Computed values

Within LDA, Ba2Cu3O5 in Cmmm, #65 is found to have a computed band-gap energy of 0.00 eV.

Within GGA-PBEsol, YbPdLi4 in F-43m, #216 is found to have a polycrystalline longitudinal elastic wave velocity vl of 2.814 km/s, a speed of sound (shear waves, polycrystal) of 1.042 km/s and an elastic Debye temperature θD of 136.0 K.

Within LAK, SrRhP in P-6m2, #187 is found to have an E_form of -0.98 eV/atom.

Within r²SCAN, Zr4PdAu in I422, #97 is found to have a softest optical mode frequency at q = 0 (negative if unstable) of 97.40 1/cm.

Within r²SCAN, PdAu2In in I-4m2, #119 is found to have a DOS within ~0.2 eV of EF of 0.369 states/eV per atom, a mean Fermi speed of 9.382 10⁵ m/s and an energy difference ΔE with respect to the P4/mmm phase of 5.86 meV per atom.

ZrZn6 in Fm-3m was studied in MACE-MPA-0 (machine-learned potential), where its compression modulus equals 77 GPa.

Within SG4, HfCu2 in P6/mmm, #191 is found to have a DOS within ~0.2 eV of EF of 0.478 states/eV per atom and a mean Fermi speed of 4.539 10⁵ m/s.

Within HSE03, rock-salt ZnSe (biaxial ε∥ = +3%, (001) plane) is found to have an average volume per atom of 19.7 A^3/atom. Measurements on unstrained ZnSe (F-43m) find a volume of 22.76 Å³/atom (diffraction).

Mg2Os2P in P4/mbm, #127 was studied in r2SCAN+SOC, where its E_form equals -0.21 eV/atom.

Mg4STe3 in Cm was studied in r²SCAN, where its E_form equals -1.18 eV/atom.

Within r²SCAN, Pb2HfTiSe6 in P-1, #2 is found to have an average volume per atom of 27.5 A^3/atom.

Sr5Mg in P4/mmm, #123 (lattice fixed to that of Ca5Mg) was studied in r²SCAN, where its electron-phonon resistivity at 300 K equals 59.9 uOhm cm.

Within HSE, Sr2RhAg in P4/mmm, #123 is found to have a C33 of 55.70 GPa, a C44 of 19.72 GPa, a Voigt-Reuss-Hill Poisson ratio ν_VRH of 0.322, a polycrystalline longitudinal elastic wave velocity vl of 3.127 km/s, a speed of sound (shear waves, polycrystal) of 1.602 km/s and an elastic Debye temperature θD of 178.6 K.

Within HSE, InGaN2 in R3m (+2% biaxial strain in the (0001) plane, other dimensions held) is found to have a computed band-gap energy of 1.12 eV. Measurements on In0.5Ga0.5N (alloy, wurtzite, P63mc) find a band gap of 1.75 eV (film, 295 K, optical absorption).

Within LDA, K3AuO2 in Ibam, #72 (remark: doubtful: the cell is unstable against strain in DFT) is found to have a compression modulus of 46 GPa.

Within r²SCAN, Be2PN3 in Cmc2_1, #36 (pressure: 2.5 GPa) (remark: without LO-TO splitting) is found to have a highest phonon wavenumber at q = 0 (without LO–TO splitting) of 1036 1/cm.

Within LDA, Ge3S3Se2Te in P3m1, #156 is found to have a DOS within ~0.2 eV of EF of 0.358 states/eV per atom.

NiCo2Sn2 in P-6m2, #187 was studied in GGA-PBEsol (remark: not the ground state), where its C13 equals 78.38 GPa, its C33 equals 313.6 GPa, its C44 equals 62.02 GPa, its largest atomic spin magnetic moment equals 1.024 Bohr magnetons, its Voigt-Reuss-Hill Poisson ratio ν_VRH equals 0.312 and its polycrystalline longitudinal elastic wave velocity vl equals 5.104 km/s.

NiP2O6 in C2/m (on the lattice of NiV2O6) was studied in LC-ωPBE, where its computed band-gap energy equals 8.25 eV.

Within r2SCAN+rVV10, Co2Pd3Pt3 in Fmmm, #69 is found to have a DOS within ~0.4 eV of EF of 0.968 states/eV per atom, a spin polarisation near the Fermi level of -40.17 % and a largest atomic spin magnetic moment of 2.291 Bohr magnetons.

Within LDA, Zn5OSe4 in I-4m2, #119 is found to have a harmonic mean of the directional hole effective masses of 0.211 m_0.

BaSb in P-6m2, #187 was studied in r²SCAN, where its computed band-gap energy equals 0.36 eV.

AgZnSH in R-3m was studied in GGA-PBEsol, where its softest optical mode frequency at q = 0 (negative if unstable) equals -73.03 1/cm, its average high-frequency dielectric constant equals 9.380, its orientationally averaged refractive index in the long-wavelength limit equals 3.063 and its optical birefringence (extraordinary minus ordinary) equals 0.078.

ScAlF6 in Fm-3m was studied in GGA-PBEsol (remark: doubtful), where its conduction-band effective mass equals 6.01 m_0.

Within PBEsol+D3, Sr2AsCl in R-3m, #166 is found to have an elastic Debye temperature θD of 242.1 K.

CaHg3F8 in Pm-3m was studied in TPSSh (remark: doubtful: it includes the strain energy of another functional's geometry), where its formation energy referenced to the Fm-3m phases of CaF2 and HgF2 equals -1.388 meV per atom.

Within r²SCAN, ZrFeRhGa in F-43m, #216 (pressure: 9 GPa) (remark: doubtful: the gap is so narrow that the bands may be crossed or inverted) is found to have a computed band-gap energy of 0.04 eV.

Pd2Ni4AgAuSn4 in Immm, #71 was studied in MACE-MPA-0 (machine-learned potential), where its G_Hill equals 38.06 GPa, its VRH Young's modulus equals 100.8 GPa, its highest zone-center phonon frequency of the computed cell equals 213.8 1/cm, its formation energy referenced to the Cmmm phases of PdNi2AgSn2 and PdNi2AuSn2 equals 0.239 meV per atom, its Voigt-Reuss-Hill Poisson ratio ν_VRH equals 0.324 and its polycrystalline longitudinal elastic wave velocity vl equals 3.975 km/s.

CaMg3Ta2N6 in P1, #1 (lattice fixed to that of CaMg3As2N6) was studied in GGA-PBEsol (remark: without LO-TO splitting), where its highest phonon wavenumber at q = 0 (without LO–TO splitting) equals 916 1/cm.

TaV2MoO6 in R3, #146 (pressure: 2.5 GPa) was studied in GGA-PBEsol (remark: doubtful: it relaxed to a cell whose proportions differ from the given one's by over 8%), where its magnetization M equals 0.30 μB per atom.

Within PBEsol+D3, MgCd3Se2Te2 in Cmm2 is found to have an E_form of -0.49 eV/atom.

Within GGA-PBEsol, VW in Cmmm, #65 (lattice fixed to that of TaW) is found to have a DOS within ~0.2 eV of EF of 1.169 states/eV per atom, a mean Fermi speed of 4.005 10⁵ m/s, an isotropically averaged Drude plasma energy of 6.271 eV and a ⟨ρλ⟩ (orientational average) of 6.465 10⁻¹⁶ Ω m².